First-principles data

Compound; Space group; System; Method; Remark; Result; measured
Sc2AgTiN4; P-6m2; -1% biaxial strain in the (0001) plane; PBE; -; atomic volume 13 A^3/atom; -
tetragonal lead titanate; P4mm; -; MACE-MPA-0 (machine-learned potential); doubtful: it relaxed to a cell whose proportions differ from the given one's by over 8%; atomic volume 14 A^3/atom; volume 12.66 Å³/atom (90 K, diffraction)
SnGe4Si7; Cm; -; PBEsol; -; min. optical phonon freq. at Γ (imag. as negative) 51.76 cm⁻¹; -
Ti2Nb2Co5Ni; P4/mmm; -; SevenNet-0 (machine-learned potential); -; E_f -0.2 eV atom⁻¹; -
InGaAsSb; Pmm2; +0.75% biaxial strain in the (010) plane; LDA; -; atomic volume 28 A^3/atom; -
Ag2LiScF6; Fm-3m; at 6 GPa; PBE; -; conduction-band effective mass 0.46 mₑ; -
AuAg9In2; Cmmm; -; PBEsol; -; E_f -0.1 eV atom⁻¹; -
Mn3ZnN; Pm-3m; constrained to the Ni3ZnN lattice; PBE; -; "average nearest-neighbor distance 2.040 Å; mean bond length between the Mn site and its 2 nearest neighbours 1.884 Å"; -
Bi2ScAlO6; P4/mmm; -; SevenNet-l3i5 (machine-learned potential); -; min. optical phonon freq. at Γ (imag. as negative) -218.7 cm⁻¹; -
titanium monoboride; Pnma; [001]–[010] shear strain: +3.38%; PBE; -; electronic density of states near the Fermi level (within about 0.2 eV) 0.498 states/eV per atom; -
Sc2BiSbSe4Te2; -; nanosheet; HSE06; -; computed band gap 1.8 eV; -
ZrCu2Cd; Fm-3m; -; SCAN; -; atomic volume 16 A^3/atom; -
VSnTe4; P-3m1; -; PBE+D3(BJ); -; "electronic density of states near the Fermi level (within about 0.4 eV) 0.750 states/eV per atom; spin polarization P close to the Fermi level 43.44 %; largest on-site spin moment 1.514 μ_B"; -
TiNb3O8; Immm; under 4 GPa; PBEsol; -; computed band gap 0.0 eV; -
Ga4AlBSb6; Cm; -; MACE-MPA-0 (machine-learned potential); -; min. optical phonon freq. at Γ (imag. as negative) 47.96 cm⁻¹; -
RuPt2NiSi2; R-3m; at 10 GPa; PET-OMat-S (machine-learned potential); -; atomic volume 13 A^3/atom; -